AlIn2Ga2P5 [#119], Ge at the P position (next to 4 In), substituted fraction x = 1/25 | LDA | calculated max. energy gap near EF: 0.656 eV | calculated highest occupied to lowest unoccupied eigenvalue gap: 0.000 eV
InAl2PAs2 [#8], neutral Al-on-In antisite, 30-atom supercell | HSE06@PBE | calculated max. energy gap near EF: 2.204 eV | calculated highest occupied to lowest unoccupied eigenvalue gap: 2.204 eV
LiI [P63mc], Cl substituting for I, 1 in 18 | GGA-PBEsol | calculated max. energy gap near EF: 4.173 eV | calculated highest occupied to lowest unoccupied eigenvalue gap: 4.173 eV; vs expt.: LiI (P63mc): optical gap 6.12 eV (film, exciton spectrum)
delafossite silver indium oxide, neutral O vacancy, 28-atom supercell | HSE06@PBE | calculated max. energy gap near EF: 1.571 eV | calculated highest occupied to lowest unoccupied eigenvalue gap: 1.571 eV; vs expt.: undoped AgInO2 (α, delafossite, R-3m): band gap 1.92 eV
Zn4Se2TeS [#121], neutral Se-on-S antisite, 32-atom supercell | HSEsol | calculated max. energy gap near EF: 2.273 eV | calculated highest occupied to lowest unoccupied eigenvalue gap: 2.273 eV
silicon-I, neutral F interstitial, 32-atom supercell | GGA-PBEsol | calculated max. energy gap near EF: 0.319 eV | calculated highest occupied to lowest unoccupied eigenvalue gap: 0.000 eV; vs expt.: undoped Si (diamond cubic, Fd-3m): band gap 1.12 eV (300 K, absorptance spectroscopy with Tauc analysis)
ordered Mg0.375Zn0.625S [#6], neutral Mg vacancy (site 3 of 3), 32-atom supercell | HSE | calculated max. energy gap near EF: 2.242 eV | calculated highest occupied to lowest unoccupied eigenvalue gap: 0.625 eV | total spin magnetic moment of the cell: 2 μ_B | maximum spin magnetic moment on a single atom: 0.395 μ_B
In3GaSe2S2 [#156], Al at the Ga position, doped at 1 in 4, biaxially strained by -3% in the (0001) plane | HSE06@PBE (remark: doubtful) | calculated max. energy gap near EF: 1.971 eV
GeSi5C6 [#156], neutral C vacancy (site 4 of 6), 48-atom supercell | HSE06@PBE | calculated max. energy gap near EF: 0.617 eV | calculated highest occupied to lowest unoccupied eigenvalue gap: 0.272 eV
ordered CdTe0.5Se0.5 [#115], neutral Te vacancy, 32-atom supercell | GGA-PBE | calculated max. energy gap near EF: 0.895 eV | calculated highest occupied to lowest unoccupied eigenvalue gap: 0.895 eV
ordered AlP0.25As0.75 [#160], +3% biaxial strain in the (0001) plane ({111} of the parent cubic lattice) | GGA-PBEsol | calculated max. energy gap near EF: 1.163 eV | calculated highest occupied to lowest unoccupied eigenvalue gap: 1.163 eV
cubic BaSnO3 [Pm-3m], neutral Ba vacancy, 40-atom cell | GGA-PBEsol | calculated max. energy gap near EF: 0.769 eV | calculated highest occupied to lowest unoccupied eigenvalue gap: 0.000 eV; vs expt.: undoped BaSnO3 (perovskite, Pm-3m): band gap 3.1 eV
Cd2HgZn2S5 [#160] | HSE03 | calculated max. energy gap near EF: 1.454 eV | calculated highest occupied to lowest unoccupied eigenvalue gap: 1.454 eV
GaS (gallium(II) sulfide), 2D sheet | HSE06@PBE | calculated max. energy gap near EF: 3.232 eV | calculated highest occupied to lowest unoccupied eigenvalue gap: 3.232 eV
ordered Ga0.8Al0.2Sb [#8] | GGA-PBEsol | calculated max. energy gap near EF: 0.350 eV | calculated highest occupied to lowest unoccupied eigenvalue gap: 0.350 eV; vs expt.: Ga0.8Al0.2Sb (alloy, F-43m): band gap 0.94 eV (300 K, cast ingot, p-type 8.6e17 to 2.8e18 cm-3, optical)
MgCd5S3Se3 [#6], neutral Se vacancy (next to 4 Cd), 24-atom supercell | HSE06@PBE | calculated max. energy gap near EF: 2.137 eV | calculated highest occupied to lowest unoccupied eigenvalue gap: 2.137 eV
BaZnAsF [#129], neutral As vacancy, 32-atom supercell | WC | calculated max. energy gap near EF: 0.665 eV | calculated highest occupied to lowest unoccupied eigenvalue gap: 0.000 eV
CuAlCr4S8 [I-4m2] | B3LYP | calculated max. energy gap near EF: 1.897 eV | calculated highest occupied to lowest unoccupied eigenvalue gap: 1.897 eV | maximum spin magnetic moment on a single atom: 3.050 μ_B; vs expt.: CuAlCr4S8 (orthorhombic distorted breathing pyrochlore, Imm2): ordered moment 2.2 μB (for Cr, 2 K, powder neutron diffraction)
Li2NbAsO6 [#146], Mo at the Nb position, substituted fraction x = 1/4 | GGA-PBE | calculated max. energy gap near EF: 2.110 eV | calculated highest occupied to lowest unoccupied eigenvalue gap: 0.289 eV
epsilon-iron monosilicide | PBE0 | calculated max. energy gap near EF: 2.284 eV | calculated highest occupied to lowest unoccupied eigenvalue gap: 2.284 eV; vs expt.: band gap 0.07 eV (cubic B20, single crystal, infrared reflectivity)
Hf2ZrS6 [P-3m1] | HSE06@PBE | calculated max. energy gap near EF: 1.661 eV | calculated highest occupied to lowest unoccupied eigenvalue gap: 1.661 eV
AgTaS3 [#62] | HSE | calculated max. energy gap near EF: 1.204 eV | calculated highest occupied to lowest unoccupied eigenvalue gap: 1.204 eV
Ba2LaTaO6 [#12] | GGA-PBEsol | calculated max. energy gap near EF: 3.614 eV | calculated highest occupied to lowest unoccupied eigenvalue gap: 3.614 eV
tetragonal perovskite lead titanate, N at the O position (1-fold site), with 8.33% nitrogen | PBE+U | calculated max. energy gap near EF: 2.099 eV | calculated highest occupied to lowest unoccupied eigenvalue gap: 0.000 eV